ordered Sn0.5Ge0.5 in I-4m2 by GGA-PBE => DOS near EF (about ±0.2 eV) 0.427 states/eV per atom
ordered Na2MgSe0.5S1.5 in Fmm2, uniaxially strained by +3% along [010] by GGA-PBEsol => strain energy per atom 2.584 meV atom⁻¹, uniaxial stress (tension positive) 1.212 GPa
CoAs in P63/mmc by GGA-PBEsol => density ρ 8.375 g/cc, average nearest-neighbor distance 2.379 Å, lattice parameter a 3.519 Å, unit cell dimension c 4.948 Å, average of the 8 shortest interatomic distances from the Co site 2.403 Å; vs experiment: CoAs (Pnma): density = 8.22 g/cm³ (300 K)
W2Mo2S7Se in Pm, -1.6% biaxial strain in the (001) plane by vdW-DF2 (remark: doubtful) => electron band mass 0.73 m_0
alpha-GeSe by r2SCAN+rVV10 => cell volume per atom 23.7 Å³ per atom; vs experiment: volume = 22.57 Å³/atom (diffraction)
ordered ZnS0.5Se0.5 in P3m1 by GGA-PBE => GH 29.18 GPa, VRH-averaged elastic modulus E 75.79 GPa, c11 104.3 GPa, c12 47.04 GPa, c13 34.94 GPa
Ga6As in R-3m by PET-OMAD-S (machine-learned potential) => lowest optical-branch frequency at the BZ center (negative for an imaginary mode) 51.35 cm^-1
NaSbBr2Cl2 in Pm, +3% biaxial strain in the (100) plane, other dimensions held by PET-MAD-S 1.6+D3(BJ) (machine-learned potential) => strain energy per atom 6.575 meV atom⁻¹, average in-plane normal stress (+ tensile, − compressive) 1.113 GPa
NaLuAg8Sb4 in C2/m by GGA-PBE => average of the 12 shortest interatomic distances from the Na site 3.310 Å
InGa5P6 in Cm by GGA-PBEsol (remark: doubtful: it includes the strain energy of another functional's geometry) => E_f -0.35 eV per atom
YCl3 in Pm-3m by HSE06 hybrid DFT => calculated E_gap 5.35 eV
MnCo7 in P4/mmm, biaxially strained by -1% in the (110) plane by GGA-PBE => ε⊥ (normal to the (110) plane) 0.691 %